Cd2MnO4 (Fmmm) by PBEsol -> net magnetization 0.00 Bohr magnetons per atom
VW$_{4}$N$_{5}$ (#87) by PBE -> net magnetization 0.22 Bohr magnetons per atom
GdMgGe$_{2}$ (#141) by PBE+U -> net magnetization 0.00 Bohr magnetons per atom
cubic SrRuO3 (Pm-3m), at 10 GPa by r²SCAN -> net magnetization 0.41 Bohr magnetons per atom [measured: SrRuO3 (orthorhombic distorted perovskite (GdFeO3 type), Pnma) at ambient pressure: saturation moment per atom 0.28 μB (high-field magnetization)]